Within DFT (LDA), orthorhombic Al1 K1 O6 Ti2 (Amm2, #38) is found to have a heat of formation of -3.1 eV/atom.
trigonal S1 Si1 Sr3 (P3m1, #156) (P = 2 GPa) was studied in PBE+SOC, where its theoretical band gap equals 0.6 eV.
In the lab, PdTe2 (P-3m1) shows a volume of 23.90 Å³/atom (113 K, diffraction). Within r2SCAN+rVV10, PdTe2 (P-3m1) is found to have a V/N of 25 Å3/atom.
Within PW91, CoNi3Si8 (Cmmm) is found to have an electronic density of states near the Fermi level (within about 0.4 eV) of 0.209 states/eV per atom.
2H-WS2 (P63/mmc) was studied in rev-vdW-DF2, where its single-crystal elastic constant C33 equals 52.32 GPa, its single-crystal elastic constant C44 equals 17.48 GPa and its Poisson's ratio (Hill) equals 0.206.
Within PET-OMat-S (machine-learned potential), tetragonal Mn1 O6 Sr2 Ti1 (P4/mmm, #123) (+2.4% uniaxial deformation along [110], cell otherwise fixed) (remark: not the ground state) is found to have an elastic strain energy of 5.725 meV per atom and a tension-positive uniaxial stress of 6.175 GPa.
KBeN (Cmce) was studied in vdW-DF2 (remark: doubtful: it includes the strain energy of another functional's geometry), where its heat of formation equals -0.8 eV/atom.
Within MACE-MPA-0 (machine-learned potential), tetragonal Ba2 Hf1 O6 Zr1 (P4/mmm, #123) (P = 3 GPa) is found to have a V/N of 15 Å3/atom.
Ni2Cu3 (C2/m) was studied in PET-OMAD-S (machine-learned potential), where its V/N equals 11 Å3/atom.
rhombohedral S1 Te1 Zn2 (R3m, #160) was studied in Stillinger-Weber (force field), where its V/N equals 24 Å3/atom.
Within PET-OMat-S (machine-learned potential), monoclinic Al4 N6 Sc1 Y1 (Cm, #8) (remark: without LO-TO splitting) is found to have a highest-frequency Γ mode without LO–TO splitting of 748 cm^-1.
Within hybrid DFT (HSE06), a sheet of GeScSbTe4 (remark: doubtful: the step to a band edge, which was taken from another method's bands, may not hold here) is found to have a VBM depth below vacuum of 3.4 eV.
Within PET-OMAD-S (machine-learned potential), rhombohedral Ge1 Si3 (R3m, #160) (P = 0.5 GPa) is found to have a V/N of 20 Å3/atom.
monoclinic Al2 Ga1 In2 N8 Y3 (Cm, #8) (+1.2% [100] uniaxial strain) was studied in PET-OMAD-S (machine-learned potential), where its elastic strain energy equals 1.456 meV per atom and its tension-positive uniaxial stress equals 3.199 GPa.
Lu2ScInN4 (R3m) was studied in PET-MAD-S 1.6+D3(BJ) (machine-learned potential), where its G_VRH equals 129.3 GPa, its Hill Young's modulus E_H equals 315.0 GPa, its single-crystal elastic constant C11 equals 378.4 GPa, its single-crystal elastic constant C12 equals 92.50 GPa, its single-crystal elastic constant C13 equals 88.16 GPa and its single-crystal elastic constant C33 equals 384.4 GPa.
Within CHGNet 0.3.0 (machine-learned potential), L12 Pt3In (Pm-3m, #221) is found to have a B_0 of 184 GPa.